DFT results

Task: estimate the DFT (LDA) result for intermetallic IrRh3 (space group Pmmm).
Answer: cell volume per atom 13 A^3/atom

Q: What does DFT-r2SCAN give for HfV3C4 (space group Pm-3m)?
A: The cell volume per atom is 10 A^3/atom.

Task: estimate the LCBOP (force field) result for C (space group Fd-3m) ((110) biaxial strain, ε = +3%).
Answer: cell volume per atom 6 A^3/atom
Experimentally, unstrained C (Fd-3m) has a volume of 5.67 Å³/atom (313 K, diffraction).

Task: estimate the DFT-PBEsol result for SrAg4Sb2 (space group R-3m) (+1% uniaxial strain along [11-20]).
Answer: cell volume per atom 22 A^3/atom
When unstrained SrAg4Sb2 (R-3m) is measured, the volume is 23.19 Å³/atom (295 K, diffraction).

Task: estimate the rev-vdW-DF2 result for TiAg (space group P4/mmm).
Answer: cell volume per atom 17 A^3/atom
In the lab, TiAg (P4/mmm) shows a volume of 17.17 Å³/atom (diffraction).

Q: What does DFT-HSE06 give for intermetallic V2TaIr (space group P42/mmc)?
A: The cell volume per atom is 15 A^3/atom.

Task: estimate the DFT-r2SCAN result for intermetallic V3Re5 (space group P4/mmm).
Answer: cell volume per atom 14 A^3/atom

Task: estimate the rigid-ion Morse (force field) result for MgZn2O3 (space group P3m1).
Answer: cell volume per atom 12 A^3/atom

Task: estimate the AM05 result for intermetallic VTi2W3 (space group P4/mmm).
Answer: cell volume per atom 15 A^3/atom

Q: What does Tersoff (force field) give for SC16 GaAs (space group Pa-3)?
A: The cell volume per atom is 20 A^3/atom.
When GaAs (F-43m) is measured, the volume is 22.59 Å³/atom (diffraction).

Task: estimate the vdW-DF3-opt1 result for alpha-CaF2.
Answer: cell volume per atom 13 A^3/atom
As measured, it has a volume of 13.59 Å³/atom (diffraction).

Task: estimate the rMS-RPBEl result for thallium gold antimonide (TlAu2Sb) (space group Pm).
Answer: cell volume per atom 23 A^3/atom